| Formula | Symmetry | Case | Method | Remark | Result | lab value |
|---|---|---|---|---|---|---|
| chalcopyrite ZnSiSb2 | - | carriers: electrons | full matrix elements in PBEsol, on HSE06's bands | not converged | electron mobility calculated with full electron–phonon matrix elements 980 cm²/(V s) | - |
| cubic B7 Na3 O12 | F-43c | - | r²SCAN | - | cell volume per atom 11 Å^3/atom | B7 Na3 O12 (P-1): volume 10.55 Å³/atom (diffraction) |
| rhombohedral B6 Ba2 Co1 O12 | R-3 | - | r2SCAN+U | the magnetic order is undecided | largest local moment 2.67 μB; spontaneous magnetization 0.15 T; magnetic energy difference ΔE = E_other − E_FM (lowest-energy other order) 0.0 meV per magnetic atom | - |
| LiBe2GaSe4 | Pc | - | r2SCAN+rVV10 | - | ΔE_f -1.0 eV/atom | - |